DFT results

crystal	symmetry	system	functional	remark	result	observed
NbGa3	I4/mmm	at 10 GPa	MACE-MPA-0 (machine-learned potential)	-	cell volume per atom 15 A^3/atom	NbGa3 (I4/mmm) at ambient pressure: volume 15.65 Å³/atom (293 K, diffraction)
Li2MgMn3O8	R-3m	+2.4% uniaxial strain along [0001], other dimensions held	DFT-r2SCAN	-	magnetic moment 0.6 Bohr magnetons per atom	Li2MgMn3O8 (P4332): net moment 0.643 μB/atom (roughly, at 1.8 K, by magnetisation measurements, on a polycrystal)
bcc platinum	-	-	GFN1-xTB (tight binding)	-	energy relative to fcc -2.39 meV atom⁻¹	-
GeSSe	-	two-dimensional structure	DFT-HSE06	-	calculated band-gap energy 0.8 eV	-
GeBiSbSe4	-	sheet	HSE06@PBE	-	calculated band-gap energy 1.2 eV	-
KNbV2O8	No. 148	-	DFT-r2SCAN	-	calculated E_CBM − E_VBM over the mesh k-points only (may exceed the true Eg, taken as 0 if below 0.1 eV) 2.81 eV	-
FeS (iron(II) sulfide)	-	two-dimensional structure, lattice fixed to that of FeSe	DFT-PBEsol	doubtful	lowest zone-centre optic mode frequency (negative when imaginary) 257.5 cm-1	-
FeCoNi	No. 107	-	DFT-PBEsol	-	magnetic moment 1.7 Bohr magnetons per atom	Fe0.3333Co0.3333Ni0.3333 (alloy, Fm-3m): saturation moment per atom 1.7 μB (5 K, SQUID magnetometry)
Ti5Al2C3	R-3m	+3% biaxial strain in the (0001) plane	DFT-PBEsol	-	DOS within ~0.2 eV of EF 0.316 states/eV per atom; ΔE vs. the undeformed cell 26.27 meV atom⁻¹; average in-plane normal stress (+ tensile, − compressive) 10.47 GPa	-
SiBr4	P21/c	at 1.5 GPa	r²SCAN+D3(BJ)	-	calculated Eg (direct) 4.736 eV	-
Fe3Ir4Ni2Si3	No. 164	-	AM05	-	magnetic moment 0.9 Bohr magnetons per atom	-
Hf3ZrS8	C2/m	+1.5% biaxial strain in the (100) plane	PBE+D3(BJ)	doubtful	conduction-band effective mass 0.61 m₀	-
Cd2Co3Ni3C2	P-4m2	-	PET-OMat-S (machine-learned potential)	-	cell volume per atom 11 A^3/atom	-
TaWCo6	P4/mmm	-	PET-OMat-S (machine-learned potential)	-	lowest zone-centre optic mode frequency (negative when imaginary) 121.0 cm-1	-
SnSSe	No. 5	C2 ordering	DFT-r2SCAN	-	ΔEf -0.4 eV per atom	-
CuAsPCl	P3m1	-	DFT (LDA)	-	calculated Eg (direct) 0.609 eV	-
β1-NiZn	No. 123	-	DFT-PBEsol	-	DOS within ~0.2 eV of EF 0.296 states/eV per atom; average electron speed at the Fermi level 7.809 10⁵ m/s; polycrystalline shear modulus in the Voigt-Reuss-Hill approximation 72.35 GPa; E_Hill 190.3 GPa; elastic modulus C11 262.6 GPa; elastic modulus C12 98.16 GPa	-
WReS2Se2	P-6m2	+1.6% biaxial strain in the (11-20) plane, other dimensions held	DFT (LDA)	-	calculated band-gap energy 0.0 eV	-
wurtzite AlSb	P63mc	-1.5% biaxial strain in the (10-10) plane	DFT (LDA)	-	lowest zone-centre optic mode frequency (negative when imaginary) 44.04 cm-1	-
AlCu	No. 221	at a pressure of 8 GPa	optB86b-vdW	-	cell volume per atom 12 A^3/atom	AlCu (C2/m) at ambient pressure: volume 14.03 Å³/atom (diffraction)
CaMnFeP2	No. 119	-	SevenNet-0 (machine-learned potential)	-	elastic modulus C44 49.80 GPa	-
SnGeBi4Te8	-	two-dimensional structure, in-plane uniaxial ε = +2%, ⊥ shortest lattice translation	optB86b-vdW	doubtful	CBM depth below vacuum 5.1 eV	-
AuNiBi2	No. 164	-	MACE-MPA-0 (machine-learned potential)	-	ΔEf -0.1 eV per atom	-
wurtzite gallium nitride	-	uniaxial strain ε = -0.5% along [0001]	HSE06@PBE	-	calculated band-gap energy 3.2 eV	unstrained GaN (wurtzite, P63mc): band gap 3.4 eV (optical)
WSe2 (tungsten diselenide)	-	two-dimensional structure, lattice fixed to that of TiSe2	DFT-HSE06	doubtful: this k-mesh is coarse for a metal	E_vac − EF 4.5 eV	-
MnSeTe	P21/c	-1.2% uniaxial strain along [001]	DFT-PBEsol	-	longest Te–neighbour distance in the first coordination sphere 2.841 Å; average transverse strain 0.143 %	-
Ag2Cu3InSn2	No. 6	at a pressure of 4.5 GPa	r²SCAN+D3(BJ)	-	calculated band-gap energy 0.0 eV	-
CdZnSSe	P3m1	-2.4% uniaxial strain along [0001], other dimensions held	Stillinger-Weber (force field)	without LO-TO splitting	highest-frequency Γ mode without LO–TO splitting 433 cm-1	-
BaPbZrNbO6	No. 25	-	DFT-PBEsol	-	crystallographic density Dx 7.429 g/cc; ⟨dNN⟩ 2.169 Å; lattice parameter along the a axis 5.781 Å; unit-cell parameter b 5.873 Å; unit-cell parameter c 4.112 Å; avg. NN distance at the Nb site (5 neighbors) 2.018 Å	-
orthorhombic dinickel germanide	-	ε_biax = -3% in the (100) plane	DFT (LDA)	-	calculated band-gap energy 0.0 eV	-
Co2CSe	No. 31	-	PET-OMat-S (machine-learned potential)	-	ΔEf 0.1 eV per atom	-
AlN (aluminum nitride)	No. 194	-	PBEsol+D3	-	mh* (harmonic average over directions) 0.679 m₀	-